DFT results

Q: What does vdW-DF-C09 give for the VAgAl$_2$(110) surface in P4/mmm (film 5.8 angstroms in thickness) (remark: doubtful)?
A: The calculated energy gap is 0.0 eV.

Q: What does DFT-PBEsol give for ZrSnS$_2$Se$_2$ in Pmn2$_1$?
A: The calculated energy gap is 0.0 eV.

Task: estimate the DFT-HSE06 result for La$_3$RhPt$_2$In$_3$ in P$\bar{6}$2m.
Answer: calculated energy gap 0.0 eV

Task: estimate the r²SCAN+D3(BJ) result for the KScO$_2$(11$\bar{2}$0) surface in P6$_3$/mmc (film 6.4 angstroms in thickness).
Answer: calculated energy gap 3.2 eV

Q: What does HSE12s give for Ta$_2$Mo$_3$ in P4/mmm?
A: The calculated energy gap is 0.0 eV.

Task: estimate the DFT-PBEsol result for the MnSnSb$_2$O$_8$(010) surface in Cmmm (film 3.4 angstroms in thickness) (remark: not the ground state).
Answer: calculated energy gap 0.0 eV

Task: estimate the DFT-HSE06 result for the Ag$_8$Cu(0001) surface in R$\bar{3}$ (film 6.9 angstroms in thickness).
Answer: calculated energy gap 0.0 eV

Q: What does DFT-HSE06 give for CdTe in Pnma?
A: The calculated energy gap is 1.7 eV.
In experiments on CdTe (phase not stated), the band gap is 1.44 eV (298 K, one of two polymorphs).

Task: estimate the HSE12s result for the (101) surface of scheelite-type LuVO4 in I41/a (9.0 Å film).
Answer: calculated energy gap 5.0 eV
In the lab, bulk LuVO4 (I41/amd) shows a band gap of 3.79 eV (normal-incidence reflectance maximum).

Q: What does DFT-PBEsol give for a (100)-cut slab of Ba$_3$AuAg$_3$ (thickness t ≈ 11 Å (ordered-cell indices), Zn substitution at the outermost Ag sites)?
A: The calculated energy gap is 0.0 eV.

Q: What does HSE12s give for HfTi$_3$Cr$_2$Ir$_2$ in I4mm?
A: The calculated energy gap is 0.0 eV.

Task: estimate the DFT-HSE06 result for Cu4Ge2Te3Se3 in P1.
Answer: calculated energy gap 0.6 eV

Q: What does DFT-HSE06 give for magnesium silicide in Fm$\bar{3}$m?
A: The calculated energy gap is 0.6 eV.
Measurements on it find a band gap of 0.77 eV (cubic).

Q: What does DFT (LDA) give for the PdIn$_4$(101) surface in P4/nbm (film 4.3 angstroms in thickness)?
A: The calculated energy gap is 0.0 eV.

Q: What does DFT (LDA) give for antiperovskite La3InN in Pm-3m?
A: The calculated energy gap is 0.0 eV.

Task: estimate the DFT-r2SCAN result for the (110) surface of Y5Ir4In in P4/mmm (9.4 Å film).
Answer: calculated energy gap 0.0 eV